First-principles data

BaIr₄In₆, (001) film, ~10 Å thick, indexed on the ordered crystal's axes, outermost In replaced by Ga by r²SCAN => work function 3.9 eV
HfTeSe4 [C2/m], sheet, 1 layer by HSE03+SOC (remark: doubtful) => electron effective mass 0.18 electron masses
orthorhombic MgGeN₂, Ti_Ge defect, 1/8 substitution by r²SCAN => substitution energy -2.8 eV
CrP₂ [C2/m, no. 12], (100) facet, 7.1-Å-thick slab by r²SCAN => density of states within about 0.2 eV of the Fermi level 0.479 states/eV per atom
Co₆Cu [C2/m, no. 12], (001) facet, 14.7-Å-thick slab by MEAM (force field) => surface energy 2.1 J/m²
chalcopyrite AgAlTe₂, Sn_Te defect, 1/16 substitution by EV93 => theoretical widest gap near the Fermi level 0.806 eV, theoretical gap between filled and empty levels 0.571 eV; vs lab value: undoped AgAlTe2 (I-42d): band gap 2.3 eV
FePd₂Ni₅ [I4/mmm, no. 139], V_Ni⁰ defect (next to 4 Fe and 8 Ni), 32-atom host supercell, chemical potentials taken from the elemental phases by MACE-MPA-0 (machine-learned potential) => formation energy 1.7 eV
ordered MnP₀.₂₅As₀.₇₅ [Pm, no. 6] by HSE06 => magnetic moment 1.4 μB per atom
double perovskite Cs₂AgAuCl₆ [I4/mmm, no. 139], (100) facet, 3.6-Å-thick slab by r²SCAN => ionization energy 6.5 eV
KScSeTe [R3m], neutral Se vacancy, 28-atom cell by DD-RSH-CAM (remark: doubtful: the moment doesn't fit the electron count, so bands are partly filled on this k-mesh) => theoretical widest gap near the Fermi level 1.092 eV, theoretical gap between filled and empty levels 0.000 eV, net spin moment of the cell 0.750 μB, largest spin moment on one atom 0.064 μB
In2PSb [P21/m], (010) surface, 8.3 Å film by r²SCAN => mean distance to the nearest neighbour 2.718 Å, distance between the film's outermost nuclei 6.144 Å, shortest distance between two atoms 2.577 Å
SrMgAgSn₂ [I-4m2, no. 119], (100) facet, 13.8-Å-thick slab by PBEsol => work function 3.6 eV
ordered K₂.₅Li₀.₅Sb [R-3m, no. 166] by PBEsol (remark: doubtful) => hole mass (harmonic mean over directions) 1.150 m_e
WMoSSe₃ [Pmc2₁, no. 26], sheet, number of layers: 1 by r2SCAN+D3(BJ) => cleavage energy 0.5 J/m²
Au2Cu4Sn5Bi [P3m1], neutral Cu vacancy (next to 3 Bi, 2 Cu and 3 Sn), 36-atom cell by r²SCAN => density of states within about 0.4 eV of the Fermi level 0.347 states/eV per atom
CrV₂MoO₆ [R3, no. 146], Al_Mo defect, 1/4 substitution by r²SCAN (remark: not the ground state; doubtful) => lattice constant a 5.010 Å, lattice constant c 13.94 Å, mean distance from the doped site to its 6 nearest neighbours 1.969 Å, change in volume per atom -1.671 %
Hf₂TiSiC₄ [P3m1, no. 156], (11-20) facet, 5.1-Å-thick slab by HISS => theoretical band gap 1.0 eV
Y₈InSe₄ [I4/m, no. 87], (101) facet, 3.8-Å-thick slab by HSE06 (remark: doubtful: it includes the strain energy of another functional's geometry) => surface energy 1.0 J/m²
CsPb₂Cl₅ [Immm, no. 71], V_Cl⁰ defect (4-fold site), 32-atom supercell by PBEsol => net spin moment of the cell 1 μB, largest spin moment on one atom 0.144 μB
Pd₂P [Cmc2₁, no. 36], Te_P defect (9-fold site), dopant: Te, 8.33% by PBEsol => lattice constant a 3.237 Å, lattice constant b 16.75 Å, lattice constant c 6.432 Å, mean distance from the doped site to its 9 nearest neighbours 2.694 Å, change in volume per atom 2.293 %
HfZrZn4 [Immm] by r²SCAN => density of states within about 0.2 eV of the Fermi level 0.595 states/eV per atom
ZrTi2N [Cmmm] by r2SCAN+rVV10 => density of states within about 0.4 eV of the Fermi level 0.547 states/eV per atom
LaNiPt₃Ga₆ [P-6m2, no. 187] by r²SCAN (remark: doubtful) => energy of mixing from LaPt4Ga6 and LaNi4Ga6 in the P-6m2 structure -3.604 meV/atom
tetragonal GeO₂, Be_Ge defect, 1/8 substitution by r2SCAN+D3(BJ) => substitution energy 3.3 eV